DFT results

When SbNbO4 (Pna21) is measured, the band gap is 3.12 eV (powder). According to HSE06@PBE, SbNbO4 (space group Pna21) has a calculated largest energy gap near the Fermi level of 4.072 eV and a calculated ε(lowest unoccupied) − ε(highest occupied) of 4.072 eV.
Experimentally, GeSe (Pnma) has a formation enthalpy of -50.3 kJ/mol (298.15 K, fluorine combustion calorimetry). According to PET-OMAD-S (machine-learned potential), alpha-GeSe (space group Pnma) (remark: doubtful: it includes the strain energy of another functional's geometry) has a formation energy from the elements of -0.2 eV per atom.
At the PBE+D3(BJ) level, PbSiN2 (space group P3m1) (remark: doubtful) shows an average ε∞ of 7.863.
At the PET-OMat-S (machine-learned potential) level, the Li4CaMgSi2 (11-20) surface (space group R3m) (4.5 Å film) shows a surface energy per unit area of 0.6 J/m^2.
At the LDA level, the Ni4As3Bi (100) surface (space group Imm2) (7.3 Å film) shows an average DOS within approximately ±0.2 eV of the Fermi level of 0.554 states/eV per atom.
Experiment gives ZnGeP2 (I-42d) a volume of 20.05 Å³/atom (diffraction). At the PET-OMat-S+D3(BJ) (machine-learned potential) level, chalcopyrite ZnGeP2 shows an average volume per atom of 20 Å³/atom.
At the PET-MAD-S 1.6+D3(BJ) (machine-learned potential) level, ordered Hf0.75Ti0.25S2 (space group P2/m) shows an average volume per atom of 21 Å³/atom.
According to PET-OMat-S+D3(BJ) (machine-learned potential), a sheet of MoSeTe (space group P63mc) (1 layer) has a cleavage energy Ecl of 0.6 J/m^2.
At the HSE06 level, a neutral Si-site vacancy (site 1 of 7) in ordered Ge0.125Si0.875 (space group C2/m) (32-atom cell) (remark: doubtful: the cell, or its vacuum, may be too small for this result) shows a calculated largest energy gap near the Fermi level of 0.997 eV and a calculated ε(lowest unoccupied) − ε(highest occupied) of 0.997 eV.
At the PBEsol level, the AgTlSe2 (11-20) surface (space group R3m) (8.7 Å film) shows a surface energy per unit area of 0.2 J/m^2.
According to HSE03, ordered Ge0.5Sn0.25Si0.25O2 (space group P1) (remark: doubtful: it includes the strain energy of another functional's geometry) has an excess enthalpy over a mechanical mixture of C2 GeSiO4 and C2 GeSnO4 of -3.951 meV/atom.
According to PBE, the Ti2HfCN2 (110) surface (space group I4/mmm) (6.6 Å film) has an average DOS within approximately ±0.2 eV of the Fermi level of 0.292 states/eV per atom.
Experiment gives Ga0.75Al0.25As (alloy, F-43m) a band gap of 1.81 eV (film, 300 K, direct, reflectivity). At the HSE06@PBE level, the ordered Ga0.75Al0.25As (010) surface (space group Cm) (4.1 Å film) shows a calculated direct gap Eg,dir of 2.538 eV.
At the PBEsol level, the RhCo2 (10-10) surface (space group P-3m1) (4.5 Å film) shows an avg. NN distance rNN of 2.418 Å, a film thickness measured between the outermost atomic centers of 2.871 Å and a shortest interatomic distance of 2.372 Å.
At the PBEsol level, the (110) surface of GeSiO4 (space group I41md) (4.3 Å film) shows a surface energy per unit area of 1.0 J/m^2.
In the lab, HfO2 (P21/c) shows a band gap of 5.8 eV (monoclinic). According to HSE06@PBE, monoclinic HfO2 (space group P2_1/c) has a calculated largest energy gap near the Fermi level of 5.828 eV and a calculated ε(lowest unoccupied) − ε(highest occupied) of 5.828 eV.